DFT results

NbV3O8 [Cm] was studied in DFT (PBE), where its near-Fermi-level density of states (DOS, window half-width ≈ 0.4 eV) equals 0.415 states/eV per atom, its spin polarisation in the vicinity of the Fermi level equals 90.53 % and its largest local spin magnetic moment μ_spin equals 1.460 μ_B.
Within PBE+U, Ba2VGe2O8 [P4bm] is found to have an average volume per atom of 16.3 Å³ per atom.
Within SevenNet-l3i5 (machine-learned potential), Ru2PtCuAl [I4mm] is found to have an elastic stiffness c44 of 105.6 GPa.
Within PBE+D3(BJ), ordered SnS0.5SeTe0.5 [P3m1] (+1% biaxial strain in the (0001) plane) is found to have a near-Fermi-level density of states (DOS, window half-width ≈ 0.2 eV) of 0.217 states/eV per atom, a strain-induced change in total energy of 1.521 meV atom⁻¹ and a mean in-plane stress σ∥ (positive = tensile) of 0.952 GPa.
Within PBE+D3(BJ), BeTe [Fm-3m] is found to have a near-Fermi-level density of states (DOS, window half-width ≈ 0.2 eV) of 0.299 states/eV per atom, a Fermi-surface average of vF of 7.024 10⁵ m/s and a ΔE relative to the WZ phase of 439.6 meV atom⁻¹.
cubic CdS [F-43m] was studied in Stillinger-Weber (force field), where its average volume per atom equals 24.8 Å³ per atom. In experiments on it, the volume is 24.81 Å³/atom (diffraction).
ordered PtSi0.25Ge0.75 [Pm] (+0.5% biaxial strain in the (100) plane) was studied in DFT (PBEsol), where its near-Fermi-level density of states (DOS, window half-width ≈ 0.2 eV) equals 0.248 states/eV per atom, its strain-induced change in total energy equals 0.508 meV atom⁻¹ and its mean in-plane stress σ∥ (positive = tensile) equals 1.112 GPa.
Within HSE06@PBE, cubic LaAlO3 (+2% uniaxial strain along [110], other dimensions held) is found to have a calculated direct band gap of 5.133 eV. Experiment gives unstrained LaAlO3 (R-3c) a band gap of 5.6 eV (single crystal, optical measurement).
dhcp Al (at 3 GPa) was studied in r2SCAN meta-GGA (remark: without LO-TO splitting), where its ω_max(Γ) equals 369 1/cm.
Ga5N2P3 [Imm2] was studied in MACE-MPA-0 (machine-learned potential), where its average volume per atom equals 16.8 Å³ per atom.
NiPt3Si4 [Pm] (+2% biaxial strain in the (100) plane) was studied in SevenNet-0 (machine-learned potential), where its strain-induced change in total energy equals 5.598 meV atom⁻¹ and its mean in-plane stress σ∥ (positive = tensile) equals 3.003 GPa.
AgCoAs2O7 [P2_1] was studied in PBE+U, where its average volume per atom equals 14.4 Å³ per atom.
Within DFT (PBE), ordered Ge0.25Si0.75 [P3m1] (+2% biaxial strain in the (10-10) plane) is found to have a length of lattice vector c of 6.574 Å, a ρ of 2.969 g/cc, an average nearest-neighbor distance of 2.403 Å, a minimum first-shell distance around Si of 2.390 Å, a maximum distance from Si to its first-shell neighbors of 2.483 Å and a (10-10) out-of-plane strain of -0.816 %.
ordered In0.25Ga0.75Te0.5Se0.5 [P3m1] (+2% biaxial strain in the (0001) plane, other dimensions held) was studied in r2SCAN+rVV10, where its calculated band-gap energy equals 0.41 eV.
Within DFT (PBEsol), Zr2Ti2Hf3Si5 [C2] is found to have an average volume per atom of 17.2 Å³ per atom.
Within r2SCAN meta-GGA, ordered CuGa0.5Al0.5O2 [P-3m1] (-1% biaxial strain in the (0001) plane) (remark: doubtful) is found to have a mh* (harmonic average over directions) of 2.120 m₀.